ScAlO3 (space group C2/c) | hybrid DFT (HSE06) | calculated energy band gap: 5.80 eV
zinc blende gallium(III) nitride | PBEsol+D3 | Voigt-Reuss-Hill Poisson ratio ν_VRH: 0.265 | Vickers hardness (empirical model): 15.14 GPa | speed of sound (longitudinal, polycrystalline): 7.166 km s⁻¹ | polycrystalline transverse sound velocity: 4.050 km s⁻¹ | Debye temperature ΘD from the average sound velocity: 596.3 K [observed: Knoop hardness 1830 kgf/mm² (zincblende); GaN (P63mc): longitudinal speed of sound 7.8 km/s (from the single-crystal elastic constants), transverse speed of sound 4.44 km/s (from the single-crystal elastic constants), Debye temperature 608 K; GaN (wurtzite, P63mc): Poisson's ratio 0.23]
monoclinic ordered Sn0.25Si0.75O2 (space group C2/m, monoclinic), under an applied pressure of 3 GPa | WC | V/N: 8.9 Å³ per atom
nitratine (sodium nitrate) (space group R-3c, rhombohedral), biaxial ε∥ = +1.5%, (0001) plane | PBE+D3(BJ) | calculated energy band gap: 2.84 eV
hexagonal KAuO (space group P63/mmc, hexagonal) | DFT (PBEsol) | E_form: -0.35 eV/atom
hexagonal InGaSeTe (space group P-6m2, hexagonal) | PBE+D3(BJ) | lowest q = 0 optical phonon frequency ν_opt (minus sign if imaginary): 17.65 cm-1
tetragonal STO (space group P4mm, tetragonal) | DFT (PBE) | calculated energy band gap: 1.93 eV [observed: SrTiO3 (perovskite): band gap 3.2 eV (n-type anode, band-gap light photon energy)]
SiGe2C (space group P-4m2) | PET-MAD-S 1.6 (machine-learned potential) (remark: without LO-TO splitting) | highest-frequency Γ mode without LO–TO splitting: 586 cm-1
tetragonal Fe6PtNi (space group P4/mmm, tetragonal) | PET-OMat-S (machine-learned potential) (remark: doubtful: it relaxed to a cell whose proportions differ from the given one's by over 8%) | E_form: -0.02 eV/atom
tetragonal Cu2Mn2AsSb (space group P4mm, tetragonal), +2.4% uniaxial deformation along [001] | DFT (LDA) (remark: not the ground state) | magnetic moment per atom: 1.21 μB/atom
trigonal Ga2NAs (space group P3m1, trigonal) | revTPSS | V/N: 16.7 Å³ per atom
PtSe2, sheet, -2.4% uniaxial strain in its plane, at right angles to a shortest lattice vector | DFT (PBEsol) | calculated lowest direct bandgap: 1.476 eV
tetragonal magnesium metatitanate (space group P4mm, tetragonal) | DFT (PBEsol) (remark: without LO-TO splitting) | highest-frequency Γ mode without LO–TO splitting: 809 cm-1 [observed: MgTiO3 (R-3): highest zone-centre phonon 714 cm⁻¹ (powder, 293 K, Raman spectroscopy)]
Cd5HgTe6 (space group P3m1) | PET-OMat-S (machine-learned potential) | E_form: -0.41 eV/atom
defect stannite zinc gallium selenide (space group I-42m, tetragonal) | DFT (PBE) | electron band mass: 0.12 m_0
trigonal In2AlSb3 (space group P3m1, trigonal) | DFT (r2SCAN) | V/N: 33.2 Å³ per atom